Simulation summary

Q: What does MACE-MPA-0 (machine-learned potential) give for SrPd2BiP [#107]?
A: The formation energy is -0.67 eV per atom.

Task: estimate the r²SCAN result for the (110) surface of CsCl-type MgSc (15.1 Å thick layer).
Answer: work function 3.85 eV

Task: estimate the GGA-PBEsol result for Cs3Rb3Cl3IBr2 [#35].
Answer: bulk modulus 17 GPa

Task: estimate the PET-OMAD-S (machine-learned potential) result for rock-salt AgCl [Fm-3m].
Answer: volume 20.2 Å³ per atom
In the lab, it shows a volume of 21.33 Å³/atom (diffraction).

Task: estimate the revPBE result for neutral interstitial Y in beta-YDS [#12] (pure-element reservoirs, 33-atom supercell) (remark: doubtful: it includes the strain energy of another functional's geometry).
Answer: formation energy 4.25 eV

Task: estimate the SevenNet-l3i5 (machine-learned potential) result for Ga2AlPAs2 [#156].
Answer: volume 22.6 Å³ per atom

Q: What does AM05 give for W3MoSi8 [#10]?
A: The density of states within about 0.4 eV of the Fermi level is 0.131 states/eV per atom.

Task: estimate the GGA-PBEsol result for N-site C (next to 3 Al and 1 Sc) in ScAlN2 [#156] (1 of 18 replaced).
Answer: net spin moment of the cell 1 μB and largest spin moment on one atom 0.321 μB

Q: What does LDA give for TaNbN2 [#44]?
A: The volume is 10.5 Å³ per atom.

Q: What does LDA give for a free-standing 2D crystal of In2TeSe [#160] (2 ML)?
A: The cleavage energy is 0.18 J/m².

Q: What does r²SCAN give for LaIrGe3 [#107]?
A: The density of states within about 0.2 eV of the Fermi level is 0.275 states/eV per atom.

Q: What does rVV10 give for a neutral Se antisite on the Sn site (site 3 of 4) in Sn2S2SeTe [#1] (pure-element reservoirs, 24-atom supercell)?
A: The formation energy is 1.43 eV.

Q: What does r2SCAN+rVV10 give for a sheet of C [Fmmm] (2 layers)?
A: The work function is 4.31 eV.
Experimentally, C (P63/mmc) has a work function of 4.8 eV (film, 7 layers, Kelvin probe force microscopy in ultra-high vacuum).

Q: What does GGA-PBEsol give for the (100) surface of Al3Sb2P [#36] (12.5 Å thick layer)?
A: The calculated band gap is 1.16 eV.

Q: What does PET-OMAD-S+D3(BJ) (machine-learned potential) give for HfZrS4 [#12]?
A: The volume is 20.3 Å³ per atom.

Q: What does GGA-PBE give for the (010) surface of Pb6SSe5 [#12] (13.1 Å thick layer)?
A: The mean distance to the nearest neighbour is 2.881 Å, the distance between the film's outermost nuclei is 11.01 Å and the shortest distance between two atoms is 2.776 Å.

Q: What does GGA-PBEsol give for tantalum(V) oxide [#65]?
A: The formation energy is -2.90 eV per atom.
When Ta2O5 (phase not stated) is measured, the formation enthalpy is -2031.8 kJ/mol.

Task: estimate the GGA-PBE result for the (110) surface of TiSnS4 [Imma] (7.6 Å film).
Answer: ionization energy 6.20 eV

Q: What does PET-OMAD-S (machine-learned potential) give for SnSi3 [Fmm2]?
A: The shear modulus (Hill average) is 29.66 GPa, the Young's modulus (Hill average) is 77.41 GPa, the Poisson's ratio (Hill average) is 0.305, the Vickers hardness (empirical estimate) is 4.479 GPa, the longitudinal speed of sound in a polycrystal is 5.542 km/s and the transverse speed of sound in a polycrystal is 2.936 km/s.

Task: estimate the r²SCAN result for Cs2Y2Hg2Se5S [#38].
Answer: electron effective mass 0.29 electron masses

Task: estimate the PET-OMat-S (machine-learned potential) result for Au-site Ag in ScAuSi [#187] (1 of 8 replaced).
Answer: substitution energy 0.93 eV

Task: estimate the GGA-PBE result for Ti-site W in CrTiCN [#160] (+2% equibiaxial strain parallel to (0001), W doping level 25%) (remark: not the ground state).
Answer: net spin moment of the cell 8.124 μB and largest spin moment on one atom 2.052 μB

Q: What does GGA-PBE give for W-site Ti in tungsten hemiboride [#140] ((001)-oriented, in-plane biaxial strain of -2%, 1 of 16 sites doped)?
A: The lattice constant a is 5.470 Å, the lattice constant c is 4.874 Å, the mean distance from the doped site to its 15 nearest neighbours is 2.751 Å and the change in volume per atom is -0.294 %.

Task: estimate the GGA-PBE result for the (001) surface of TiO2(B) [C2/m] (12.7 Å film) (remark: doubtful: the k-points may have missed a band edge, or a crossing of bands).
Answer: ionization energy 6.92 eV
Experimentally, TiO2 (P42/mnm) has an ionisation energy of 7.57 eV (single crystal, (001) face, UPS work function plus XPS valence-band edge).

Task: estimate the GGA-PBEsol result for the (11-20) surface of CdZn4S4Se [#160] (3.9 Å thick layer) (remark: doubtful: it includes the strain energy of another functional's geometry).
Answer: surface energy 0.39 J/m²

Task: estimate the PBE0@PBE result for the (010) surface of GeSiO4 [Cmmm] (12.4 Å film).
Answer: electron affinity 4.76 eV

Q: What does GGA-PBE give for the (110) surface of Hf3TiCN3 [#99] (4.5 Å thick layer)?
A: The calculated band gap is 0.00 eV.

Q: What does LDA give for SnSi2GeO8 [#1] (remark: doubtful: it relaxed to a cell whose proportions differ from the given one's by over 8%)?
A: The volume is 12.8 Å³ per atom.

Q: What does GGA-PBEsol give for tin monocarbide [#160]?
A: The lattice constant a is 3.558 Å and the lattice constant c is 61.04 Å.

Task: estimate the vdW-DF result for the (0001) surface of ilmenite LN (18.5 Å thick layer) (remark: doubtful: it includes the strain energy of another functional's geometry).
Answer: surface energy 0.51 J/m²

Q: What does LDA give for the (111) surface of face-centered cubic ruthenium metal (13.2 Å thick layer) (remark: doubtful: it includes the strain energy of another functional's geometry)?
A: The surface energy is 2.87 J/m².

Task: estimate the revPBE result for a (10-10) slab of RuAl2 (approximately 15 Å thick, {211} in cubic notation, with magnesium replacing the outermost aluminum).
Answer: calculated band gap 0.00 eV